Computed values

AgTlTe (No. 129) was studied in GGA-PBEsol, where its ΔHf equals -0.15 eV per atom. As measured, AgTlTe (Pnma) has a formation enthalpy of -62.8 kJ/mol (298 K, EMF). Within HSE, CaBiS2Cl (No. 12) is found to have a ΔHf of -1.41 eV per atom. Within r²SCAN+D3(BJ)+SOC, TaNbCSe2 (No. 12) (remark: doubtful: it includes the strain energy of another functional's geometry) is found to have a ΔHf of -0.93 eV per atom. Within r²SCAN+rVV10, LaNiSb (No. 194) is found to have a ΔHf of -0.97 eV per atom. Within HSE, CrAu3 (Pm-3m) (remark: doubtful: it includes the strain energy of another functional's geometry) is found to have a ΔHf of -0.12 eV per atom. YSc5N4 (No. 12) was studied in PET-OMat-S (machine-learned potential), where its ΔHf equals -1.54 eV per atom. Sr2CuAgF8 (Fmmm) was studied in SevenNet-l3i5 (machine-learned potential), where its ΔHf equals -2.69 eV per atom. Within GGA-PBEsol, CaTiPd2 (No. 123) is found to have a ΔHf of -0.58 eV per atom. NaGaSnS4 (I-4) was studied in mBEEF, where its ΔHf equals -0.82 eV per atom. Sr6HfO8 (Fm-3m) was studied in OFR2, where its ΔHf equals -3.03 eV per atom. Mg4Zn3O7 (No. 139) was studied in AM05 (remark: doubtful: it includes the strain energy of another functional's geometry), where its ΔHf equals -2.18 eV per atom. YAl2N3 (Imm2) was studied in r²SCAN, where its ΔHf equals -1.51 eV per atom. Within GGA-PBEsol, Sc2LaSi6 (No. 191) is found to have a ΔHf of -0.51 eV per atom. Within r²SCAN+D3(BJ)-ATM, ZrTa3C4 (No. 139) is found to have a ΔHf of -0.84 eV per atom. Mg3CdS4 (Cmmm) was studied in TPSS, where its ΔHf equals -1.30 eV per atom. Hg5MgS4Te2 (No. 156) was studied in GGA-PBEsol, where its ΔHf equals -0.34 eV per atom.